First-principles data

formula, symmetry, system, functional, theoretical band gap E_g [eV], expt.
NbO2, I41/a, -, HSEsol, 1.15, "NbO2 (distorted rutile (low-temperature tetragonal), I41/a): band gap = 0.57 eV (film, 20 nm, FTIR reflectance and transmittance)"
ScLuY2O6, "I-42m, no. 121", -, GGA-PBEsol, 1.67, -
AuCuSn2, "P-3m1, no. 164", -3% strain applied along the [1-100] axis, GGA-PBE, 0.00, -
PbAlS2F, P4/mmm, -, HSE06@PBE, 1.00, -
hexagonal diamond (carbon), -, "biaxial ε_∥ = +2%, (0001) plane", DFT-LDA, 3.24, unstrained C (diamond): band gap = 5.47 eV (near room temperature)
Na2Hf3Cl8, "R3m, no. 160", "biaxial ε_∥ = +1.5%, (11-20) plane", PBE0@PBE, 1.62, -
CoPtSi2, "P21, no. 4", "biaxial ε_∥ = +1.5%, (010) plane", MS2, 0.00, -
Pd4Cu5Sn3, "P3m1, no. 156", constrained to the Ni4Cu5Sn3 lattice, DFT-LDA, 0.00, -
thortveitite-type dicalcium diarsenate, "C2/m, no. 12", -, PBE0, 6.13, -
Ba2TiSnO6, P4/mmm, -, SCAN, 2.91, -
HfF2Cl2, "Cmmm, no. 65", -, HSE06@PBE, 4.90, -
W5Mo3, R32, -, AM05, 0.00, -
Zr4O7Se, Pmm2, -, HSE03, 1.84, -
CdZn4Se5, "I-4m2, no. 119", "biaxial ε_∥ = -2%, (100) plane", PBE+D3, 1.02, "Cd0.2Zn0.8Se (alloy, zincblende, F-43m): band gap = 2.37 eV (film, 300 K, spectroscopic ellipsometry)"
BaSrHf2O6, "Amm2, no. 38", -, r²SCAN, 4.27, -
cassiterite (tin(IV) oxide), -, "biaxial ε_∥ = +2%, (001) plane", GW (G0W0 from PBE), 1.53, "unstrained SnO2 (rutile, P42/mnm): band gap = 3.5 eV"